Simulation summary

Formula; Space group; System; Functional; Result; experiment
α-GeTe; R3m; -; PBE; lowest optical phonon at the zone centre (negative if imaginary) 88.85 cm⁻¹; -
antiperovskite Y3InC; -; biaxial ε_∥ = -2.4%, (110) plane; PBEsol; lowest optical phonon at the zone centre (negative if imaginary) 89.89 cm⁻¹; -
tetragonal Cd2SSe; P-4m2; shear strain of +3.6% between the [100] and [001] directions; PBEsol; lowest optical phonon at the zone centre (negative if imaginary) 46.66 cm⁻¹; -
delafossite AuAlO2; R-3m; -; MACE-MPA-0 (machine-learned potential); lowest optical phonon at the zone centre (negative if imaginary) -70.56 cm⁻¹; -
PdMnSb; F-43m; on the lattice of NiMnSb; PET-OMat-S (machine-learned potential); lowest optical phonon at the zone centre (negative if imaginary) 206.6 cm⁻¹; -
orthorhombic WCr3O8; Cmmm; -; MACE-MPA-0 (machine-learned potential); lowest optical phonon at the zone centre (negative if imaginary) 116.6 cm⁻¹; -
zincite (ZnO); -; ε_[11-20] = +2%, uniaxial; PBE; lowest optical phonon at the zone centre (negative if imaginary) 90.20 cm⁻¹; -
rhombohedral InGaAl2Se6; R3; -; SevenNet-l3i5 (machine-learned potential); lowest optical phonon at the zone centre (negative if imaginary) 29.00 cm⁻¹; -
monoclinic InTe; C2/m; biaxial ε_∥ = -3%, (001) plane; PBE+D3(BJ); lowest optical phonon at the zone centre (negative if imaginary) 48.38 cm⁻¹; -
WC-type ZrTe; -; biaxial ε_∥ = -0.75%, (0001) plane; MACE-MPA-0 (machine-learned potential); lowest optical phonon at the zone centre (negative if imaginary) 176.8 cm⁻¹; -
Ba3SrZr2Pb2O12; I4mm; -; SevenNet-0 (machine-learned potential); lowest optical phonon at the zone centre (negative if imaginary) -129.4 cm⁻¹; -
orthorhombic TaW; Cmme; -; PBEsol; lowest optical phonon at the zone centre (negative if imaginary) 93.04 cm⁻¹; -
tetragonal YGaN2; I41/amd; at the lattice parameters of YInN2; PBE; lowest optical phonon at the zone centre (negative if imaginary) -237.3 cm⁻¹; -
SiGe; Pmna; -3% biaxial strain in the (001) plane, other dimensions held; r2SCAN; lowest optical phonon at the zone centre (negative if imaginary) 76.87 cm⁻¹; -
orthorhombic PdCo3; Cmmm; -; EAM (force field); lowest optical phonon at the zone centre (negative if imaginary) 94.82 cm⁻¹; -
cubic CaTiO3; Pm-3m; -; PBE; "lowest optical phonon at the zone centre (negative if imaginary) -144.9 cm⁻¹; mean electronic relative permittivity 6.288; long-wavelength refractive index (mean over directions) 2.508; birefringence (extraordinary less ordinary index) 0.000"; "CaTiO3 (Pnma): electronic permittivity = 5.7 (single crystal, infrared reflectivity fit); CaTiO3 (perovskite, Pnma): refractive index = 2.34 (at 589 nm), size of the birefringence = 0.017 (at 589 nm)"